formula	symmetry	system	method	cell volume per atom [Å3/atom]	experimental value
FTa54	P4/mmm, No. 123	non-spin-polarized	r2SCAN meta-GGA	18	-
CaMg4Zn	Pmma, No. 51	-	r2SCAN meta-GGA	24	-
PdRh2Ta	I4/mmm, No. 139	-	r2SCAN meta-GGA	15	-
indium(III) antimonide	-	-	r2SCAN+rVV10	35	volume 33.85 Å³/atom (diffraction)
AsCa16Cr15O48	P-1, No. 2	-	r2SCAN+U	10	-
Mo2O11V2	R-3m, No. 166	-	r2SCAN+U	14	-
GeS8Sb4	F-43m, No. 216	-	r2SCAN+rVV10	26	-
MnGa	P21	-	r2SCAN meta-GGA	15	-
Hg2Nb2O7 pyrochlore	-	-	r2SCAN+rVV10	13	-
N9ScTi9	P-1, No. 2	-	r2SCAN meta-GGA	10	-
tetragonal germanium(IV) sulfide	I-42d, No. 122	-	r2SCAN+rVV10	23	volume 22.88 Å³/atom (diffraction)
NbPTi	Pnma, No. 62	non-spin-polarized	r2SCAN+rVV10	15	-
CaHf4O32Sr23	Cmmm, No. 65	-	r2SCAN0	17	-
InSiTe3	R-3, No. 148	-	r2SCAN+rVV10	31	-
CdPtSi	Pnma, No. 62	-	r2SCAN meta-GGA	17	-
CuPSe	Pnma, No. 62	-	r2SCAN meta-GGA	19	-
Dy3OsSi3	C2/m, No. 12	-	r2SCAN meta-GGA	20	-
Ga20La12O47Te	P1, No. 1	-	HSE06 hybrid DFT	13	-
Hf2OsRu	Fm-3m, No. 225	-	r2SCAN meta-GGA	17	-
Bi11In20Se48W	P1, No. 1	-	r2SCAN+rVV10	28	-
vanadium disulfide	R3m, No. 160	-	r2SCAN+rVV10	18	-
AlHf4In5	P4/m, No. 83	-	r2SCAN+rVV10	21	-
O4TmY	Cm, No. 8	-	r2SCAN meta-GGA	12	-
Zr2InC MAX phase	P63/mmc	no spin	r2SCAN meta-GGA	18	-